Ti<sub>3</sub>VC<sub>2</sub>N<sub>2</sub> (C2/m) / PBEsol (remark: without LO-TO splitting) / highest optical phonon frequency at Γ 711 1/cm
Ta3Sn (Pm-3n), Bi substituting for Sn, 12.5% Bi / TASK / density of states within about 0.4 eV of the Fermi energy 0.824 states/eV per atom
ordered ZnTe<sub>0.75</sub>Se<sub>0.25</sub> (R-3m) / HSE06+D3 / electron band mass 0.20 m0
Hf<sub>2</sub>Au<sub>3</sub>(100) surface (P4/nmm), t<sub>film</sub> = 7.0 Å / r²SCAN+SOC (remark: doubtful: it includes the strain energy of another functional's geometry) / surface energy γ 2.08 J/m^2
Sr<sub>2</sub>Cu<sub>2</sub>ZrSe<sub>5</sub> (C2/m) / optB88-vdW / calculated E<sub>gap</sub> (HOMO-LUMO) 0.000 eV
ZrNbAl<sub>4</sub> (F-43m), Ti at the Zr position, substituted fraction x = 1/4 / PBEsol / density of states within about 0.4 eV of the Fermi energy 0.447 states/eV per atom
TiV<sub>4</sub>Cr (C2/m) / r²SCAN+rVV10 / density of states within about 0.2 eV of the Fermi energy 1.477 states/eV per atom
CaB12Sn (Fm-3m), Al substituting for B, 1 in 48 / rev-vdW-DF2 (remark: doubtful: it includes the strain energy of another functional's geometry) / ΔE<sub>sub</sub> 3.16 eV
ZrPdHg2 (P4/mmm) / PBEsol (remark: doubtful: two programs disagree under PBEsol) / mixing energy relative to ZrHg and PdHg in the P4/mmm structure 43.90 meV per atom
Hf<sub>3</sub>ZrN<sub>3</sub>(11-20) surface (R3m), t<sub>film</sub> = 6.4 Å / HSE12s / work function 3.46 eV
AgAlTe<sub>2</sub> (silver aluminium telluride) (P2<sub>1</sub>/c) / r2SCAN / mean atomic volume 30.1 Å3/atom [expt.: AgAlTe2 (I-42d): volume = 29.31 Å³/atom (diffraction)]
Pt<sub>3</sub>Cu<sub>2</sub>Al<sub>3</sub> (P4mm), neutral antisite Al on the Cu sublattice (next to 8 Al and 4 Pt), supercell of 32 atoms / r2SCAN / mean radial shift ⟨Δr⟩ of the defect's first neighbours (negative if inward) 0.024 Å / largest atomic shift in the host crystal 0.085 Å
BaMgPtGe<sub>2</sub>(100) surface (I-4m2), t<sub>film</sub> = 6.6 Å / HSE06 (remark: doubtful: it includes the strain energy of another functional's geometry) / surface energy γ 0.87 J/m^2
SrCaSn (F-43m), (110) surface, 16.3 Å film / SCAN (remark: doubtful: it includes the strain energy of another functional's geometry) / surface energy γ 0.62 J/m^2
RhNiCu<sub>4</sub>(110) surface (P4/mmm), t<sub>film</sub> = 7.3 Å / r2SCAN / surface energy γ 1.98 J/m^2
BaSn2O3 (C2/c), (110) surface, 15.0 Å film / HISS+SOC / calculated electronic band gap 1.83 eV
Ag<sub>3</sub>Ga<sub>2</sub>(10-11) surface (R-3), t<sub>film</sub> = 12.0 Å / r²SCAN+SOC / calculated electronic band gap 0.00 eV
Ca<sub>2</sub>GeP<sub>2</sub>(100) surface (Cmc2<sub>1</sub>), t<sub>film</sub> = 5.7 Å / PBEsol+D3(BJ) / work function 3.39 eV
HfZr2Fe (Cmc21) / r2SCAN / calculated electronic band gap 0.00 eV
AuCu (Pm-3m) / OFR2 / calculated electronic band gap 0.00 eV
Y3Sc3C2 (C2) / r2SCAN / S-wave velocity of the polycrystalline material 3.136 km s⁻¹ / Debye temperature derived from elastic moduli 366.7 K
Si<sub>3</sub>Ge<sub>2</sub>C<sub>3</sub> (C2) / PET-OMAD-S+D3(BJ) (machine-learned potential) / bulk modulus B<sub>0</sub> 158 GPa
Pd<sub>4</sub>AuSn(100) surface (C2/m), t<sub>film</sub> = 12.5 Å / PBEsol+DMFT / maximum dynamically screened moment of a d shell in the paramagnetic state 0.023 Bohr magnetons / largest instantaneous d-shell magnetic moment 0.659 Bohr magnetons / quasiparticle mass enhancement 1.031
RaSrCdSb<sub>2</sub> (Cmc2<sub>1</sub>) / SCAN+rVV10 / electron band mass 0.11 m0
In3Ga2P2As3 (Cm), neutral In-on-Ga antisite (next to 3 As and 1 P), 30-atom cell, from the pure elements / MACE-MPA-0 (machine-learned potential) / defect formation enthalpy ΔH<sub>f</sub> 0.31 eV
RbAgO2 (C2/c), (100) surface, 9.8 Å film / MACE-MPA-0+D3(BJ) (machine-learned potential) / surface energy γ 0.65 J/m^2
CaBiO<sub>2</sub>I(100) surface (I4mm), t<sub>film</sub> = 8.0 Å / PBEsol / valence band maximum below the vacuum level 5.37 eV
Fr4OCl2, (100) film, about 14 Å thick (on the ordered crystal's own axes), with Cs for the outermost Fr / HISS+SOC / conduction band minimum below the vacuum level 1.29 eV
HfTi<sub>2</sub>VSe<sub>8</sub> (P2/m), free-standing 2D crystal, 2 monolayers / rVV10 / net spin moment 0.10 μB/atom
Y<sub>4</sub>Pd<sub>3</sub>Cu (Pmm2), La at the Y position (next to 7 Pd), substituted fraction x = 1/16 / PET-OMat-S (machine-learned potential) / ΔE<sub>sub</sub> 0.24 eV
SnGe3SeSTe2 (Pm, #6) / PBEsol / E<sub>f</sub> -0.20 eV/atom
NiSe<sub>2</sub>V<sub>2</sub>O<sub>10</sub> (P-1), neutral O vacancy defect (site 5 of 5), supercell of 30 atoms / HSE06 (remark: doubtful) / calculated max. energy gap near E<sub>F</sub> 2.476 eV